Computed values

Task: estimate the DFT-PBE result for a (001)-oriented rock-salt LiCl surface (15.4 Å film).
Answer: computed lowest direct bandgap 5.918 eV
Experimentally, bulk LiCl (NaCl structure, Fm-3m) has a band gap of 9.3 eV.

Q: What does HSE06@PBE give for the (100) surface of In2SeS in Pmn21 (8.1 Å film)?
A: The computed lowest direct bandgap is 1.798 eV.

Q: What does DFT-PBE give for a (010) surface slab of CaF2 (about 8 Å thick, with Br for the outermost F)?
A: The computed lowest direct bandgap is 2.422 eV.

Q: What does PBE0@PBE give for a (010)-oriented MgZn3O4 surface in Cm (6.5 Å film)?
A: The computed lowest direct bandgap is 4.338 eV.
In experiments on MgZn3O4 (alloy, P63mc), the band gap is 3.83 eV (film, optical absorption).